Simulation summary

| Crystal | Space group | System | Method | Remark | Result | measured |
|---|---|---|---|---|---|---|
| orthorhombic Ca2Ge | - | - | DFT-r2SCAN | - | highest hole effective mass in any crystal direction 1.98 m_e; vertical energy spacing from the valence band edge to the next band below 0.40 eV; minimum energy spacing between the highest and second-highest valence bands near the band edge 0.30 eV; absolute VBM offset between spin channels 0.00 eV | - |
| YMg2In3 | P4/mmm, no. 123 | - | DFT-r2SCAN | - | ΔEf -0.35 eV/atom | - |
| Cu2ZrTe3 | C2/m, no. 12 | - | DFT-PBEsol | - | magnetization M 0.00 μ_B/atom | - |
| AgCuIn10S16 | P-4m2 | - | DFT-HSE06 | - | mean atomic volume 22.5 Å³ per atom | - |
| Ni2GeO4 | Fd-3m, no. 227 | temperature: 300, mass of: O, mass: 27.0 | Boltzmann equation in r2SCAN+U, with O's mass set to 27 | without scattering by spins | directionally averaged κL at 300 K from the r2SCAN+U phonon BTE with one element's mass altered 29.62 W/mK; largest eigenvalue of the κl tensor at 300 K (Peierls–Boltzmann equation, r2SCAN+U, mass of one species rescaled) 29.62 W/mK; smallest principal value of the lattice thermal conductivity tensor at 300 K from the Boltzmann transport equation with r²SCAN+U and a modified mass for one element 29.62 W/mK; κL,max/κL,min at 300 K with the mass of one element modified (r²SCAN+U, BTE) 1.00; average isotopically pure lattice thermal conductivity at 300 K (BTE, r2SCAN+U, atomic mass of one element modified) 30.68 W/mK; a-axis lattice thermal conductivity at 300 K (BTE, r2SCAN+U, atomic mass of one element modified) 29.62 W/mK | - |
| chalcopyrite ZnSiAs2 | I-42d, no. 122 | - | G₀W₀@r2SCAN | - | fast impact-ionisation onset E_onset (electrons, G0W0) 4.93 eV; calculated G0W0 band gap used for the impact ionization rates 1.94 eV; onset of fast hole impact ionization (II) in one-shot GW 4.6 eV; G0W0 quasiparticle lifetime of electrons 15 eV above the conduction band minimum 0.51 fs | band gap 1.7 eV |
| Li4IrO4 | I4/m, no. 87 | - | DFT-r2SCAN | - | calculated density 5.03 g/cc; energy relative to competing phases 24 meV/atom; atomization energy per atom 4.44 eV/atom | - |
| CdZn4Te5 | P3m1, no. 156 | - | phonons at Γ and the response to a field (r2SCAN+rVV10) | - | static dielectric constant used in AMSET 10.1; effective polar phonon energy 24 meV | - |